DFT results

TiSiC₂ (P6₃mc) by MACE-MPA-0 (machine-learned potential) → lowest Γ-point phonon frequency excluding acoustic modes (imaginary reported as negative) 97.35 1/cm
Al₃Mo (I4/mmm) by DFT (PBE) → density of states within about 0.2 eV of the Fermi energy 0.761 states/eV per atom, Fermi-surface average of v_F 3.121 10⁵ m/s
Hf2Pd3AlCl2 (I-4m2) by r2SCAN meta-GGA → density of states within about 0.2 eV of the Fermi energy 0.380 states/eV per atom
TaSbO₅ (P2/m) by DFT (PBE) (remark: doubtful) → directionally averaged hole effective mass (harmonic mean) 2.280 m₀
NaAgSc2S4 (C2/m), at 1 GPa by DFT (PBE) → calculated minimum direct band gap 1.560 eV
WSe₃ (P4/ncc) by PBE+D3(BJ) → electron effective mass 0.33 m₀
MnFeSe2 (P-3m1), -2.4% uniaxial strain along [0001] by optB88-vdW → Fermi-surface average of v_F 2.946 10⁵ m/s, largest on-site spin moment 3.730 Bohr magnetons
NiCoSi₂ (Pmn2₁) by DFT (PBEsol) → density of states within about 0.2 eV of the Fermi energy 0.315 states/eV per atom
GaCuSiO₄ (Cc) by optB88-vdW → electron effective mass 1.40 m₀
MoWSe₃Te (P3m1), uniaxial [112̄0] strain of -0.75% by rev-vdW-DF2 → avg. transverse strain ε_T 0.140 %
NbTi₂HfN₄ (Pmm2) by DFT (PBE) → cell length a 3.081 Å, b 4.390 Å, lattice parameter c 6.196 Å, mass per unit volume 8.385 g/cm³, average nearest-neighbor distance 2.148 Å, minimum first-shell coordination distance d_min of Nb 2.184 Å
InTe (P-6m2), at 1.5 GPa by DFT-LDA → calculated minimum direct band gap 0.174 eV [experiment: InTe (I4/mcm) at ambient pressure: band gap 0.22 eV (polycrystal, optical absorption)]